First-principles data

Experimentally, ZnGeN2 (Pna21) has a highest zone-centre phonon of 785.9 cm⁻¹ (single crystal, polarized micro-Raman).
Q: What does PBEsol give for zinc germanium dinitride (R-3m, #166) (remark: without LO-TO splitting)?
A: The top optical phonon is 626 cm⁻¹.

Task: estimate the PBE result for SnTiO4 (Pmma, #51) (remark: without LO-TO splitting).
Answer: top optical phonon 946 cm⁻¹

As measured, LiNbO3 (R-3) has a highest zone-centre phonon of 738 cm⁻¹ (powder, Raman scattering).
Task: estimate the PBEsol result for ilmenite-type lithium metaniobate (remark: without LO-TO splitting).
Answer: top optical phonon 774 cm⁻¹

Q: What does PBEsol give for Sc2Ti2O7 (C2/m) (remark: without LO-TO splitting)?
A: The top optical phonon is 871 cm⁻¹.

Q: What does r2SCAN give for ScLuAl2O6 (I-42m) (remark: without LO-TO splitting)?
A: The top optical phonon is 846 cm⁻¹.

When unstrained K2SiF6 (cubic, Fm-3m) is measured, the highest zone-centre phonon is 722 cm⁻¹ (powder, infrared and INS).
Q: What does r2SCAN give for cubic K2SiF6 (Fm-3m) (+1% biaxial strain in the (001) plane) (remark: without LO-TO splitting)?
A: The top optical phonon is 738 cm⁻¹.

Task: estimate the GFN1-xTB (tight binding) result for Al2In3NP4 (R3m, #160) (remark: without LO-TO splitting).
Answer: top optical phonon 514 cm⁻¹

In experiments on KCl (Fm-3m), the highest zone-centre phonon is 145.4 cm⁻¹.
Q: What does PBE give for rock-salt muriate of potash (remark: doubtful; without LO-TO splitting)?
A: The top optical phonon is 126 cm⁻¹.

Q: What does LDA give for WMoS4 (P-6m2) (+2% biaxial strain in the (0001) plane) (remark: without LO-TO splitting)?
A: The top optical phonon is 463 cm⁻¹.

Q: What does PET-OMat-S (machine-learned potential) give for Pd2Fe3 (I4/mmm, #139) (remark: without LO-TO splitting)?
A: The top optical phonon is 271 cm⁻¹.

Q: What does PET-OMat-S (machine-learned potential) give for WMo (Cmmm) (-3% biaxial strain in the (001) plane) (remark: without LO-TO splitting)?
A: The top optical phonon is 244 cm⁻¹.

Task: estimate the PBEsol result for TaHfSr2O6 (I4/m, #87) (remark: without LO-TO splitting).
Answer: top optical phonon 796 cm⁻¹